* GaCu2Ge3 [P-4m2]: DFT (PBEsol) E_f 0.0 eV/atom
* Zr2Si3 [Fdd2]: TM (remark: doubtful: it includes the strain energy of another functional's geometry) E_f -0.8 eV/atom
* KSeO2Br [P2_1/m]: DFT (PBEsol) E_f -1.2 eV/atom
* Ni3S [Cmcm]: BEEF-vdW E_f -0.1 eV/atom
* Sr5N2S2 [C2/m]: DFT (r2SCAN) E_f -1.4 eV/atom
* Ga5AgTe8 [P-42m]: DFT (r2SCAN) E_f -0.4 eV/atom
* C3Si7 [R3m]: hybrid DFT (HSE06) (remark: doubtful: this method may have relaxed the cell to another structure than the given one) E_f 0.3 eV/atom
* Mn3Ge [P6_3/mmc]: DFT (r2SCAN) (remark: doubtful) E_f -0.1 eV/atom
* CdZrGeO5 [C2/c]: MACE-MPA-0 (machine-learned potential) E_f -2.3 eV/atom
* Cu5Mg [Cmmm]: hybrid DFT (HSE06) E_f 0.0 eV/atom
* SnCu6TeSe4S4 [Imm2]: DFT (LDA) (remark: doubtful: it includes the strain energy of another functional's geometry) E_f -0.1 eV/atom
* Mo2TiTa [Cmmm]: DFT (r2SCAN) E_f -0.1 eV/atom
* Ba2Ge3Sn [Pmm2]: rSCAN (remark: doubtful: it includes the strain energy of another functional's geometry) E_f -0.5 eV/atom
* Cd3N2 [R-3c]: hybrid DFT (HSE06) (remark: doubtful: it includes the strain energy of another functional's geometry) E_f 0.6 eV/atom; vs expt.: Cd3N2 (Ia-3): formation enthalpy 39.8 kcal/mol (298 K)
* MoVTa2 [Fm-3m]: MACE-MPA-0 (machine-learned potential) E_f -0.1 eV/atom
* V3NbPt4 [I4/mmm]: r²SCAN+rVV10 E_f -0.6 eV/atom
* Sn2AgSc [P4/mmm]: DFT (PBEsol) E_f -0.4 eV/atom
* Al3GaAs4 [P3m1]: PET-OMAD-S (machine-learned potential) E_f -0.4 eV/atom
* In4AlP5 [I-4m2]: PBEsol+SOC (remark: doubtful: it includes the strain energy of another functional's geometry) E_f -0.3 eV/atom
* Be2MgHgSe4 [I-4]: DFT (PBEsol) E_f -0.7 eV/atom
* Hg3HfTi2N6 [C2/m]: LAK (remark: doubtful: it includes the strain energy of another functional's geometry) E_f -0.5 eV/atom
* B2 CoSi: DFT (PBEsol) E_f -0.5 eV/atom; vs expt.: CoSi (P213): formation enthalpy -100.42 kJ/mol
* PtSnTiSe6 [P3m1]: HSE06+D3(BJ) E_f -0.7 eV/atom
* CuSbSn [P4/nmm]: BEEF-vdW E_f 0.1 eV/atom
* Al2GaSb3 [C222]: DFT (r2SCAN) E_f -0.2 eV/atom
* Mg2Ba2Se3S [Pmm2]: DFT (r2SCAN) E_f -2.0 eV/atom
* InAgAuY [F-43m]: optB86b-vdW E_f -0.6 eV/atom
* Ga2Ru [P4/mmm]: DFT (r2SCAN) E_f -0.3 eV/atom; vs expt.: Ga2Ru (Fddd): formation enthalpy -123 kJ/mol, or -0.4249 eV/atom (powder, high-temperature direct synthesis calorimetry)
* Cd3ZnO4 [R3m]: DFT (PBEsol) E_f -1.1 eV/atom
* InMg2NaSe3S [Cm]: DFT (PBEsol) E_f -1.0 eV/atom
* AlNiTi [P6_3/mmc]: hybrid DFT (HSE06) E_f -0.5 eV/atom
* Ca2SrHf2O7 [I4/mmm]: DFT (PBEsol) E_f -3.3 eV/atom